{"compound": "rhombohedral lanthanum iron borate (LaFe₃(BO₃)₄)", "space_group": "R32", "system": "(011̄2)-oriented surface, u: Fe 0.5", "method": "r²SCAN+U with 0.5 eV on Fe", "E_ads(OH) [eV]": 0.74}
{"compound": "triclinic Sr₇CuRu₈F₄₈", "space_group": "P1", "method": "HSE06", "calculated band gap [eV]": 2.06}
{"compound": "tetragonal InSn₂Br₅", "space_group": "I4/mcm", "method": "r²SCAN+rVV10", "bulk modulus K [GPa]": 19}
{"compound": "monoclinic CsCu(SO₄)₂", "space_group": "C2/m", "method": "r²SCAN+U", "largest local moment [μB]": 1.02, "Js [T]": 0.00, "min(E_non-FM) − EFM [meV per magnetic atom]": -15}
{"compound": "Hf3AlO", "space_group": "Cmcm", "system": "(130) surface, slab: large", "method": "BEEF-vdW, on RPBE's structures", "energy of adsorption Ead of hydrogen at the BEEF-vdW level [eV]": -1.13}
{"compound": "Y2Zn5Si", "space_group": "Cmcm", "system": "(132) surface", "method": "r²SCAN+rVV10", "work function Φ [eV]": 4.00}
{"compound": "monoclinic SbAsO₄", "space_group": "P2₁/m", "method": "r²SCAN+rVV10", "volume per atom [Å3/atom]": 14.6, "measured": "volume = 14.65 Å³/atom (diffraction)"}
{"compound": "CoRu3In", "space_group": "Cm", "system": "(100) surface, slab: large", "method": "RPBE", "RPBE adsorption energy of H [eV]": -0.40, "RPBE adsorption energy of N [eV]": -0.33, "difference in energy of adsorption (H minus N) at the GGA-RPBE level [eV]": -0.066}
{"compound": "monoclinic Ta₂Te₃", "space_group": "C2/m", "method": "rev-vdW-DF2", "ΔHf [eV atom⁻¹]": -0.33}
{"compound": "hexagonal Pd₂SbTe", "space_group": "P6̄m2", "method": "r²SCAN+rVV10", "magnetization M [μ_B/atom]": 0.00}
{"compound": "chalcopyrite AgAlS2", "space_group": "I-42d", "method": "r²SCAN+rVV10", "ΔHf [eV atom⁻¹]": -0.90}
{"compound": "orthorhombic SrCaAu₂", "space_group": "Pmma", "method": "r²SCAN", "magnetization M [μ_B/atom]": 0.00}
{"compound": "orthorhombic Ba₂YAlTe₅", "space_group": "Cmc2₁", "method": "derived from a search for surface states (r²SCAN+rVV10)", "semi-local surface gap normalised to the bulk value, Eg,surf/Eg,bulk [%]": 51}
{"compound": "hexagonal Ca₅Ir₃O₁₂", "space_group": "P6̄2m", "system": "double counting: following, kelvin: 600", "method": "r²SCAN+DMFT at 600 K", "magnetic-ion contribution to the states at the poorer edge of the DMFT gap (0 if there is no gap or a wide band sets it) [%]": 0.00}
{"compound": "rhombohedral Ca₃Cu₂Al₇(0001) surface", "space_group": "R3̄m", "method": "r²SCAN", "work function Φ [eV]": 2.91}
{"compound": "Ag2CuSbSe4", "space_group": "I-42m", "method": "r²SCAN+rVV10", "volumetric mass density [g/cm³]": 5.88, "E_hull (compound itself excluded from the hull) [meV/atom]": 58, "cohesive energy [eV atom⁻¹]": 3.14, "DOS(EF) [per eV per atom]": 0.12}
{"compound": "CaMnSi", "space_group": "P4/nmm", "method": "r²SCAN", "ΔHf [eV atom⁻¹]": -0.53}
{"compound": "orthorhombic CaVO3", "space_group": "Pnma", "system": "(120) surface", "method": "PBEsol", "work function Φ [eV]": 4.07}
{"compound": "cubic Gd₃Cu₃Sb₄", "space_group": "I4̄3d", "method": "r²SCAN", "ΔHf [eV atom⁻¹]": -0.82}
{"compound": "triclinic Ag₂HgGeSeS₃", "space_group": "P1", "method": "r²SCAN+rVV10", "ΔHf [eV atom⁻¹]": -0.27}
{"compound": "orthorhombic Li₄Pr₃Ge₄(121) surface", "space_group": "Immm", "method": "r²SCAN", "remark": "on (121), O next to Li and Pr, H to Ge, Li and Pr", "r²SCAN barrier height ΔE‡ for dissociating adsorbed H₂O [eV]": 0.20, "transition-state (TS) energy for H₂O splitting at the r2SCAN level [eV]": -0.719}
{"compound": "tetragonal HfCuGeAs(112) surface", "space_group": "P4/nmm", "method": "RPBE", "RPBE adsorption energy of H [eV]": -0.49, "RPBE adsorption energy of Cl [eV]": -1.74, "difference in energy of adsorption (H minus Cl) at the GGA-RPBE level [eV]": 1.25}
{"compound": "Mg7Hg2", "space_group": "P-3m1", "system": "(11-20) surface", "method": "RPBE", "remark": "on (11−20), O next to Mg, H to Hg and Mg", "RPBE energy of H₂O fragments coadsorbed on neighboring sites [eV]": -0.89}
{"compound": "hexagonal HoY₃(202̄1) surface", "space_group": "P6₃/mmc", "method": "r²SCAN", "work function Φ [eV]": 3.10}
{"compound": "NbSe4", "space_group": "P4/mcc", "method": "r²SCAN+rVV10", "bulk modulus K [GPa]": 60}
{"compound": "orthorhombic NbVP", "space_group": "Pnma", "method": "r²SCAN+rVV10", "ΔHf [eV atom⁻¹]": -1.01}
{"compound": "SrIn2O4", "space_group": "Pnma", "system": "gap: HSE06, wavelength: 589, thickness: 500", "method": "r²SCAN with independent particles and HSE06's gap, at long wavelengths", "long-wavelength refractive index (IPA)": 1.98, "Δn(ω→0) in the IPA": 0.033}
{"compound": "triclinic Y₁₆W₇ReO₄₈", "space_group": "P1", "method": "HSE06", "calculated band gap [eV]": 1.85}
{"compound": "Ba18Sr35ZnO54", "space_group": "P1", "method": "r²SCAN", "magnetization M [μ_B/atom]": 0.00}
{"compound": "Ni2GeO4", "space_group": "Fd-3m", "system": "(100) surface", "method": "r²SCAN", "remark": "with the NH3 split", "ΔE_ads(NH₃) at a metal/metalloid cation site [eV]": -1.56}
{"compound": "monoclinic CaV₃O₈", "space_group": "P2₁/m", "method": "r²SCAN+U", "bulk modulus K [GPa]": 82}
{"compound": "Heusler Ru₂VGa", "method": "r²SCAN", "ΔHf [eV atom⁻¹]": -0.55}